formula; symmetry; experimental value; functional; result
SnGe₃Se₄; Pm; -; rev-vdW-DF2; formation energy -0.30 eV per atom
FeTi; Pm3̄m; volume 13.18 Å³/atom (diffraction); MACE-MPA-0 (machine-learned potential); volume 12.9 Å³ per atom